spline MEAM (force field) gives hexagonal diamond Si (remark: without LO-TO splitting) an ω_max(Γ) of 509 cm-1. Measurements on Si (P63/mmc) find a highest zone-centre phonon of 516 cm⁻¹ (4-layer polytype, powder, Raman at room temperature). DFT (PBEsol) predicts that BaMgSnSe4 in P4/nbm has a me* of 0.30 mₑ.